Crystal  Symmetry  Case  measured  Method  Remark  Result
cubic perovskite BaNbO3  Pm-3m  -  a = 4.093 Å (perovskite, second of two samples, powder diffraction)  r2SCAN  -  lattice constant a 4.099 Å; density 6.707 g/cm³; mean distance to the nearest neighbour 2.219 Å; mean distance from Nb to its 6 nearest neighbours 2.050 Å
TlF  Cmcm  -  TlF (orthorhombic, Pbcm): density 8.36 g/cm³  r²SCAN+rVV10  -  lattice constant a 3.614 Å; lattice constant b 12.96 Å; lattice constant c 3.699 Å; density 8.565 g/cm³; mean distance to the nearest neighbour 2.436 Å; mean distance from Tl to its 5 nearest neighbours 2.639 Å
RbAuC2  No. 123  -  -  r2SCAN  -  lattice constant a 4.494 Å; lattice constant c 5.193 Å; density 4.852 g/cm³; mean distance to the nearest neighbour 1.924 Å
rhombohedral KNbO3  R3m  -  KNbO3 (orthorhombic, Amm2): density 4.617 g/cm³  HSE06  -  lattice constant a 5.666 Å; lattice constant c 6.972 Å; density 4.625 g/cm³; mean distance from Nb to its 6 nearest neighbours 2.013 Å
Ga2PSb  No. 12  -  -  PBEsol  -  lattice constant a 6.357 Å; lattice constant b 3.665 Å; lattice constant c 7.096 Å; density 6.155 g/cm³; mean distance to the nearest neighbour 2.621 Å; β of the conventional cell 107.5 °
TiW  Pm-3m  -  -  r2SCAN  -  lattice constant a 3.169 Å; density 12.09 g/cm³; mean distance to the nearest neighbour 2.745 Å; mean distance from Ti to its 8 nearest neighbours 2.745 Å
Y2BiO2  No. 139  -  a = 3.872, c = 13.235 Å (ThCr2Si2 type, polycrystal, nominal O content x = 1.4, reductive, powder XRD Rietveld)  r2SCAN  -  lattice constant a 3.869 Å; lattice constant c 13.48 Å; density 6.892 g/cm³; mean distance to the nearest neighbour 2.491 Å; mean distance from Y to its 4 nearest neighbours 2.225 Å
Ta3Au  No. 123  -  -  r2SCAN  -  lattice constant a 3.375 Å; lattice constant c 6.248 Å; density 17.26 g/cm³; mean distance to the nearest neighbour 2.838 Å; mean distance from Au to its 14 nearest neighbours 3.057 Å
Cs2HfF4Br2  No. 12  -  -  r2SCAN  -  lattice constant a 14.35 Å; lattice constant b 6.448 Å; lattice constant c 5.504 Å; density 4.439 g/cm³; mean distance to the nearest neighbour 2.360 Å; β of the conventional cell 92.06 °
Ba3SSe2  P-3m1  -  -  HSE06  -  lattice constant a 4.633 Å; lattice constant c 11.36 Å; density 4.735 g/cm³; mean distance to the nearest neighbour 3.265 Å; mean distance from Se to its 6 nearest neighbours 3.300 Å
Mo2RhCo  No. 139  -  -  r2SCAN  -  lattice constant a 3.776 Å; lattice constant c 7.644 Å; density 10.78 g/cm³; mean distance to the nearest neighbour 2.670 Å; mean distance from Rh to its 12 nearest neighbours 2.681 Å
L12 TiPd3  -  -  a = 3.82 Å (diffraction)  r2SCAN  -  lattice constant a 3.893 Å; density 10.33 g/cm³; mean distance to the nearest neighbour 2.753 Å; mean distance from Ti to its 12 nearest neighbours 2.753 Å
RbK2Cu3P2  No. 166  -  -  HSE06  -  lattice constant a 5.803 Å; lattice constant c 20.12 Å; density 3.533 g/cm³; mean distance to the nearest neighbour 2.704 Å; mean distance from K to its 14 nearest neighbours 3.488 Å
Ni3GaTe2  -  sheet, double layer, interlayer rotation 180°, Te–Te eclipsed across the interface  -  r²SCAN+D3(BJ)  -  lattice constant a 3.932 Å; mean distance to the nearest neighbour 2.443 Å; height between the outermost atoms 13.69 Å; spacing of the two layers' centres 8.688 Å
V2CSn MAX phase  P63/mmc  -  a = 2.979, c = 13.444 Å  r2SCAN  -  lattice constant a 3.116 Å; lattice constant c 12.83 Å; density 7.157 g/cm³; mean distance to the nearest neighbour 2.251 Å; mean distance from Sn to its 12 nearest neighbours 2.994 Å
Li2PbPH  Cmcm  -  -  r2SCAN  -  lattice constant a 4.179 Å; lattice constant b 11.09 Å; lattice constant c 7.045 Å; density 5.147 g/cm³; mean distance to the nearest neighbour 2.183 Å; mean distance from Pb to its 17 nearest neighbours 3.225 Å
B8 AlP  -  -  AlP (F-43m): density 2.42 g/cm³  r2SCAN  -  lattice constant a 3.593 Å; lattice constant c 5.720 Å; density 3.010 g/cm³; mean distance to the nearest neighbour 2.520 Å; mean distance from P to its 6 nearest neighbours 2.520 Å
ScPd  No. 221  -  a = 3.282 Å (CsCl type)  PBEsol  -  lattice constant a 3.267 Å; density 7.211 g/cm³; mean distance to the nearest neighbour 2.829 Å; mean distance from Pd to its 8 nearest neighbours 2.829 Å
Sn6TeSe  No. 25  (2,2) superlattice  -  PBEsol  doubtful: differences from other cells or methods may come from unequal k-meshes, smearings or other settings  lattice constant a 4.326 Å; lattice constant b 6.033 Å
BaNi3  R-3m  -  -  PBEsol  -  lattice constant a 4.063 Å; lattice constant c 15.66 Å; density 6.975 g/cm³; mean distance to the nearest neighbour 2.478 Å; mean distance from Ba to its 2 nearest neighbours 2.841 Å
BaRh3Pb2  No. 191  -  -  PBEsol  -  lattice constant a 6.032 Å; lattice constant c 4.120 Å; density 11.01 g/cm³; mean distance to the nearest neighbour 2.828 Å; mean distance from Rh to its 8 nearest neighbours 2.856 Å
Sr3Zn  No. 123  -  -  r2SCAN  -  lattice constant a 4.001 Å; lattice constant c 10.45 Å; density 3.256 g/cm³; mean distance to the nearest neighbour 3.538 Å; mean distance from Sr to its 12 nearest neighbours 4.004 Å
Mo3Mg  No. 223  -  -  r2SCAN  -  lattice constant a 5.015 Å; density 8.217 g/cm³; mean distance to the nearest neighbour 2.582 Å; mean distance from Mg to its 12 nearest neighbours 2.804 Å
ZrTiSe4  P2/m  -  -  r²SCAN+D3(BJ)  -  lattice constant a 6.082 Å; lattice constant b 3.671 Å; lattice constant c 6.360 Å; density 5.320 g/cm³; mean distance to the nearest neighbour 2.590 Å; β of the conventional cell 90.05 °
SiP  -  sheet  -  HSE06+D3  -  lattice constant a 3.499 Å; mean distance to the nearest neighbour 2.254 Å; height between the outermost atoms 4.358 Å
Ta2CSeTe  -  sheet, two layers, parallel, Te over C  -  r²SCAN+D3(BJ)  -  lattice constant a 3.367 Å; mean distance to the nearest neighbour 2.431 Å; height between the outermost atoms 15.50 Å; spacing of the two layers' centres 9.464 Å
Ta2NbMo3  No. 166  -  -  r2SCAN  -  lattice constant a 5.244 Å; lattice constant c 13.10 Å; density 11.85 g/cm³; mean distance to the nearest neighbour 2.780 Å; mean distance from Mo to its 6 nearest neighbours 2.634 Å
CaRhSi  No. 129  -  -  r2SCAN  -  lattice constant a 4.114 Å; lattice constant c 6.947 Å; density 4.833 g/cm³; mean distance to the nearest neighbour 2.640 Å; mean distance from Rh to its 4 nearest neighbours 2.419 Å
CaCoAuSi2  No. 119  -  -  PBEsol  -  lattice constant a 4.045 Å; lattice constant c 10.05 Å; density 7.111 g/cm³; mean distance to the nearest neighbour 2.539 Å; mean distance from Si to its 5 nearest neighbours 2.409 Å
MoRuCo  No. 194  -  -  r2SCAN  -  lattice constant a 4.154 Å; lattice constant c 5.229 Å; density 10.88 g/cm³; mean distance to the nearest neighbour 2.470 Å; mean distance from Mo to its 11 nearest neighbours 2.619 Å
SrPtSn2Ge  No. 107  -  -  r2SCAN  -  lattice constant a 4.718 Å; lattice constant c 10.87 Å; density 8.138 g/cm³; mean distance to the nearest neighbour 2.735 Å; mean distance from Sn to its 4 nearest neighbours 2.804 Å
ScSb  No. 194  -  -  r2SCAN  -  lattice constant a 4.165 Å; lattice constant c 13.75 Å; density 5.362 g/cm³; mean distance to the nearest neighbour 2.946 Å; mean distance from Sb to its 6 nearest neighbours 2.956 Å